| Compound | Space group | Case | experiment | Theory | Remark | Result |
|---|---|---|---|---|---|---|
| O(2×2)/Ru(0001) surface with hcp-site O at 1/4 ML coverage | - | N atom (bonded to 2 C and Zr, and to Ru of the surface) of intact adsorbed ZrCp(NMe2)3, surface coverage 0.99 nm⁻² | - | r²SCAN ΔSCF on r²SCAN+rVV10 geometries | its lab check passed, but had no case like this | N 1s BE (vs. E$_F$, one-point calibration to experiment) 397.95 eV |
| near-interfacial nitrogen vacancy in the Al$_2$O$_3$/GaN(0001) system | - | 4.1-Å depth in GaN relative to interface 1, (0001) (Ga-polar) GaN face adjoining Al$_2$O$_3$, bonded to 4 Ga atoms | - | HISS | one site in one model; a metastable level in HSE06; the same calculation in HSE06 missed its lab check | thermodynamic charge-state transition energy (+3/+2) from the valence band top of GaN 0.92 eV; thermodynamic charge-state transition energy (+2/+1) from the valence band top of GaN 0.87 eV |
| amorphous In-Ga-Zn oxide (In:Ga:Zn = 2:1:1) | - | O atom (bonded to 2 In, 1 Ga and 1 Zn; 2.86 Å from the defect) at interstitial H (charge -1; as H on metal; nearest metals Ga at 1.8 Å, In at 2.1 Å, Zn at 2.6 Å, Zn at 2.7 Å and In at 3.0 Å) | - | DFT (r2SCAN) | not checked against measurements; a learned potential made the glass; usually not the lowest form at this charge; without the cell's charged background, about 0.2 eV higher per unit of positive charge; with the core hole its sign may differ | initial-state O 1s core-level binding energy shift relative to the O average in the defect-free film -0.14 eV; ΔE$_B$(O 1s, initial state) with respect to the same site in the defect-free cell -0.02 eV |
| clean Ta-terminated θ-TaN(0001) surface with an adsorbed Ru_5 cluster | - | energetically preferred 3D or upright adsorption geometry | - | DFT-PBEsol | - | shortest Ru-Ru internuclear distance in the cluster 2.32 angstrom; nearest-neighbour distance to surface Ta 2.40 angstrom; overall charge state of the cluster from Bader charge analysis -2.77 e; Σm_Hirshfeld over the cluster atoms (spin only) 0.0 μB; adhesion energy from a single-point free-cluster reference at the supported geometry (positive if bound) 20.38 eV |
| elementary step CH$_3$O* → CH$_3$* + O* at the Al/Ir-terminated (110) surface of IrAl | - | - | - | optB88-vdW//rev-vdW-DF2 | the same calculation in rev-vdW-DF2 missed its lab check | barrier height from the adsorbed reactant to the transition state 1.49 eV |
| gaseous WBr6 | - | - | - | PBE0-D3(BJ) | - | W-L bond length (L bound through Br) 2.445 angstrom; IAO charge on the central W 1.11 e; q(W) of the central atom from Bader analysis 2.21 e |
| Al(Me-amd)(CH$_3$)* → Al(Me-amd)* + CH$_3$* on the Al/Co-terminated CoAl(110) surface | - | Me-amd: N,N'-dimethylacetamidinate | - | harmonic transition-state theory on r²SCAN+rVV10//rev-vdW-DF2 | the same calculation in rev-vdW-DF2 missed its lab check on barriers; the slab's lower magnetic state isn't used | 200 °C forward rate constant, log10(k/s⁻¹) 11.8; 300 °C forward rate constant, log10(k/s⁻¹) 12.0; 400 °C forward rate constant, log10(k/s⁻¹) 12.2; log10(k$_{rev}$/s⁻¹) at 300 °C, per site at unit coverages 7.4 |
| bare Mo(110) | - | band of the antisymmetric deformation of CH3 bonded to C (2 modes per cell) at the reacting site after the step EtSH → SEt* + H* (EtSH dissociates at a bond to H), 1.1 nm² cell | - | rev-vdW-DF2 | such values missed their lab check in r2SCAN+rVV10; the product may have lower forms | mean harmonic wavenumber weighted by IR intensity 1435 cm⁻¹ |
| Ta(N(CH$_3$)$_2$)3 surface species on the Al-terminated (110) face of Al$_3$Ta | - | - | - | optB88-vdW//rev-vdW-DF2 | the same calculation in rev-vdW-DF2 missed its lab check | formation energy w.r.t. Ta(s) + CH$_4$(g) + NH$_3$(g) + H$_2$(g) 3.17 eV |
| a-HfO$_2$/a-SiO$_2$ stack (model 2) | - | O atom (bonded to 2 Si at 1.62 to 1.63 Å with an angle of 122°; 5.5 Å into the amorphous SiO2 from the interface) in a stack | - | hybrid DFT (HSE06) | one small model of the interface | oxygen partial atomic charge (IAO scheme, ground state) -0.92 e |
| α-Al2O3 | R-3c | interstitial Ta | - | hybrid DFT (HSE06) | a lower state may be missing; a further charge may be stable; this method missed its lab check | lowest charge state that is stable -3 e |
| gaseous Ir(N2) | - | name: (dinitrogen)iridium | - | B2GP-PLYP-D3(BJ)//ωB97X-D3(BJ) | not checked against measurements; includes a large, rough spin-orbit shift; a ground state's spin is unsure | adiabatic electron affinity (AEA) 1.46 eV; vertical electron detachment energy of the anion 1.42 eV |
| MgCl2(10-14) | - | ligand transfer Cl* + H(Me2amd) → Me2amd* + HCl (Me2amd = N,N'-dimethylacetamidinate), which hands Me2amd to a top Mg atom (originally bonded to 5 Cl), 1.56 nm² cell | - | r²SCAN+rVV10 | the saddle may be that of another motion | Bader atomic charge of the reacting magnesium atom in the transition-state structure 1.74 e; Bader atomic charge of the reacting chlorine atom in the transition-state structure -0.44 e; Bader atomic charge of the reacting hydrogen atom in the transition-state structure 0.38 e |
| isolated Rh atom on free-standing monolayer 1H-MoS$_2$ with one Nb-for-Mo substitution | - | adatom binding site, substrate supercell of 81 atoms | - | r²SCAN+rVV10 | - | highest occupied molecular orbital (HOMO) energy with respect to the vacuum on the atom's side of the sheet -5.55 eV; LUMO level, with the atom-side vacuum level as zero -4.88 eV |
| the aqueous cleavage of the Si-N bond of Si(NH2)3-N(CH3)SiH3 (a cluster model of SiCN) by water | - | 3 further explicit waters, in pure water, associative path | - | ωB97M-V/SMD//B3LYP-D4 | this method missed its lab check | Gibbs free energy of association of the separated reactants into the reactant complex at 25 °C 10.0 kJ mol⁻¹; ΔG$_{TS1}$ relative to the sum of the isolated reactants (Si–O bond making, T = 25 °C) 83.4 kJ mol⁻¹; relative free energy ΔG of the adduct IM1 at 25 °C (separated reactants taken as zero) 1.8 kJ mol⁻¹; Gibbs energy ΔG of transition state 2 (transfer of hydrogen) relative to the infinitely separated reactants at 25 °C 26.3 kJ mol⁻¹; Gibbs free energy of the second intermediate (adduct) relative to the separated reactants at 25 °C 18.4 kJ mol⁻¹; Gibbs energy ΔG of transition state 3 (hydrogen transfer step) with respect to infinitely separated reactants at 25 °C 58.0 kJ mol⁻¹ |
| La on Zr's site in a stack of orthorhombic Hf0.5Zr0.5O2 between TiN(111) electrodes | - | 2.5 Å from the electrode's outer plane at interface 1, at a site bonded to 6 O, 6.3×10¹³ per cm² | - | hybrid DFT (HSE06) | one site in one model; the oxide holds a little charge at the Fermi level; run without spin; only its sign was checked against measurements | shift in electron barrier height (positive if the EWF increases) 0.03 eV |
| reaction Rh(C2H4)2(Cp)* → Rh(cyclo[CCHCHCHCH])(C2H4)2* + H* on Rh(111) precovered with 3.8 NH per nm² | - | lateral cell area: 1.57 nm² | - | r²SCAN+rVV10//rev-vdW-DF2 | the same calculation in rev-vdW-DF2 missed its lab check on clean surfaces' barriers; the slab's lower magnetic state isn't used | barrier height from the adsorbed reactant to the transition state 0.58 eV; change in transition-state energy from the clean surface, with both energies relative to the gas 0.54 eV |
| NF$_2$ + Br⁺ + 2e⁻ channel in the electron ionization of gas-phase NF$_2$Br | - | - | - | r²SCAN-D4//ωB97X-D3(BJ) | not checked against measurements | thermodynamic threshold energy at 0 K 12.84 eV |
| As$_2$Se$_3$ | C2/m | Sb-on-As substitution, 4i Wyckoff site, 3 Se neighbours, mean distance 2.47 Å | - | hybrid DFT (HSE06) | - | closest antimony–selenium distance, charge state 0 2.58 angstrom; antimony displacement from the lattice site in the 0 charge state 0.21 angstrom |
| single N-for-O substitution in amorphous-phase InGaZnO$_4$ | - | O site with bonds of 1.86 Å to Ga, 2.17 Å to In, and 2.18 and 2.19 Å to Zn before substitution | - | DD-PBE0 | a learned potential made the glass; not checked against measurements, and a related check on crystals missed; a single hole may be bound too weakly; one site in one model | donor ionization energy (+1/0) 0.84 eV; charge-state transition level (0/-1) under the CBM 1.05 eV; charge-state transition level (+1/0) referenced to the VBM 2.69 eV; acceptor ionization energy (0/-1) 2.47 eV |
| an isolated pair of neutral Co and Tl atoms | - | lowest electronic state found, classical scattering by the repulsive part of the potential, Tl striking Co at rest, by laboratory energy | - | scalar-relativistic r²SCAN | not checked against measurements | nuclear stopping cross section per target atom at a projectile energy of 447 eV 729 eV Å²; nuclear stopping cross section per target atom at a projectile energy of 1340 eV 1380 eV Å²; nuclear stopping cross section per target atom at a projectile energy of 4468 eV 2570 eV Å²; nuclear stopping cross section per target atom at a projectile energy of 13404 eV 4290 eV Å² |
| gas-phase reaction Ti(vinyl)Cl3 → TiHCl3 + C2H2 | - | - | - | transition-state theory on ωB97M(2)//ωB97M-V | not checked against measurements; the saddle lies below the separated products | log10 of the first-order rate coefficient at the high-pressure limit, in s⁻¹, at 200 °C -6.9; log10 of the first-order rate coefficient at the high-pressure limit, in s⁻¹, at 300 °C -3.4; log10 of the first-order rate coefficient at the high-pressure limit, in s⁻¹, at 400 °C -0.9 |
| interstitial Cl in a stack of amorphous HfO2 between TiN(001) electrodes with 5.2 more O per nm² | - | 2.3 Å from the electrode's outer plane at interface 1, 8.6×10¹³ per cm² | - | DFT-PBEsol | one site in one model; the defect moves or rebonds away from this site | change in the electrode's Bader electron count caused by the defect -0.61; atoms-in-molecules (AIM) net charge on the chlorine atom -0.65 e |
| gas-phase reaction WCl5 + Si(OH)(CH3)(OSiH3)2 → W(OSi(CH3)(OSiH3)2)Cl4 + HCl | - | second reactant: a molecular model of a silanol beside a methyl; surface modeled: a low-k organosilicate | - | ωB97X-D3(BJ) | - | reaction entropy change ΔS at 298 K and a pressure of 1 bar -55.7 J/(mol K); ΣZPE(products) − ΣZPE(reactants) -6.5 kJ mol⁻¹ |
| Al-terminated C2/m CuAl(001) with one adsorbed H atom per cell | - | cut with its top layer 0.22 Å above the next (Al) layer, termination variant 1, 146 Å² surface cell, cell with β = 125° | - | LAK + Boltzmann transport | the same calculation in r2SCAN missed its lab check on pure metals; the bare face reconstructs in this cell; includes a change of the whole surface's reconstruction | diffuse scattering fraction 1 - p (0 for specular scattering) 0.604; direction-averaged (ρ − ρ$_{bulk}$)·d per surface of a thick film 14.20 μΩ cm nm; resistivity size-effect coefficient per surface, Δρ × t, thick-film limit, transport along [010] 10.16 μΩ cm nm; resistivity size-effect coefficient per surface, Δρ × t, thick-film limit, transport along [100] 18.22 μΩ cm nm; diffuse scattering cross section per defect 4.8 Å²; Δ(ρt) relative to the clean surface, per defect per nm² 1.12 μΩ cm nm |
| a free-standing (111) film of 5 cation layers cut from cubic (Fm-3m) HfO2 | - | with 4 H2O taken up on each face per 44 Å² cell | - | r²SCAN+rVV10 | not checked against measurements; the film left that phase as it relaxed, and what it became depends on the search | surface excess energy per unit area relative to the parent crystal and gaseous H$_2$O at 0 K, averaged over both sides -0.507 J m-2; total energy referenced to the bulk monoclinic (P21/c) crystal and isolated H$_2$O molecules at T = 0 K 64.0 meV per cation |
| Sc3RhC4 | Immm | axes a < b < c | a = 3.368, b = 4.476, c = 12.26 Å (diffraction, on the paper's own axes) | DFT (r2SCAN) | the lattice has imaginary phonons at 295 K in one or more functionals | unit-cell parameter a 3.397 angstrom; cell length b 4.469 angstrom; lattice parameter c 12.211 angstrom |
| CuAu-I ordered InGaAs2 | P-4m2 | As on In's site, an ordered alloy, in its lowest form at each charge | - | DD-r²SCAN | not checked against measurements | charge-state transition level (+2/+1) referenced to the VBM 0.32 eV; rate of change with pressure of E$_T$ − E$_V$ for the (+2/+1) level 6 meV/GPa; d(E$_C$ − E$_T$)/dp, +2/+1 level 94 meV/GPa |
| C | Fd-3m | As on C's site next to O on C's site, in its lowest form at each charge | - | DFT (r2SCAN) | the pair may not be bound | relaxation volume in charge state +2 with the Fermi level at the valence band maximum 13.6 Å3; charge-state +2 relaxation volume, Fermi level pinned to the conduction band edge 15.3 Å3; lowest (most negative or least positive) strain derivative of the formation energy among defect orientations, (001) biaxial tension, charge state +2, Fermi level at the valence band maximum -734 meV/%; biaxial strain coefficient of the defect formation energy ((001) plane, tensile positive), highest value over all orientations, charge state +2, Fermi energy at the valence-band edge -589 meV/%; dE_f/dε for uniaxial stress ∥ [110] (ε > 0 in tension, q = +2, E$_F$ = E$_{VBM}$, min. over orientations) -462 meV/%; formation energy change per unit tensile strain under [110] uniaxial stress, highest value over orientations, q = +2, E$_F$ at the valence band maximum -262 meV/% |
| SiF$_3$CH$_3$* dissociation to SiF$_2$CH$_3$* + F* on Ni-terminated δ-Ni$_2$Si(100) (cell axes ordered b < a < c) | - | - | - | harmonic transition-state theory on RPBE//rev-vdW-DF2 | the saddle is mainly another motion than the bond's breaking | log10(k$_{rev}$/s⁻¹) at 300 °C, per site at unit coverages 4.3; log10 γ at 300 °C, γ = reaction probability per gas-surface collision -16.0 |
| Si$_3$Ge in the P-4m2 structure with 4.17% Sn occupancy of the Si sublattice (1.5×10²¹ cm⁻³) | - | ordered alloy, periodic array of neutral dopants, site beside 2 Si and 2 Ge, at the undoped r2SCAN lattice, site symmetry mm2, no spin-orbit coupling | - | LAK on r²SCAN geometries | the same calculation in HSE06 missed its lab check; another form is close in energy, and other methods may prefer it | calculated doping-induced band gap change between the host-like band edges -0.082 eV |
| PF$_3$ on the silicon-terminated PtSi(011) surface, Miller index referred to axes b < a < c | - | - | - | rev-vdW-DF2 | - | nearest surface Pt distance from adsorbate P 2.29 angstrom; F–P bond length in the adsorbate 1.57 angstrom |